Computed values

| Crystal | Symmetry | System | experiment | Method | Remark | Ionization potential [eV] |
|---|---|---|---|---|---|---|
| Cl₂Pb | - | Te_{Cl} center in a sheet, doped with 7.14% tellurium | - | HSE06 hybrid DFT | doubtful | 7.14 |
| MoSeTe | - | V_{Te}× center in a sheet, 36-site supercell | - | DFT (PBEsol) | doubtful | 5.54 |
| C₂HfSi | #160 | (112̄0) surface, t_film = 9.9 Å | - | WC | - | 3.50 |
| Bi2Se2Te | - | sheet | - | HSE06 hybrid DFT | - | 6.41 |
| ordered HgSe₀.₅Te₀.₅ | #156 | (112̄0) surface, t_film = 6.6 Å | - | DFT (PBEsol) | - | 5.27 |
| S₄SnTi | #10 | freestanding sheet, 1L nanosheet | - | r2SCAN meta-GGA | - | 6.66 |
| SSeW | #160 | freestanding sheet, 4 layers thick | - | SCAN | doubtful | 3.43 |
| OZn | - | (101̄0) surface, t_film = 8.4 Å | ionisation energy 7.82 eV ((10-10) face) | LDA+U | - | 6.62 |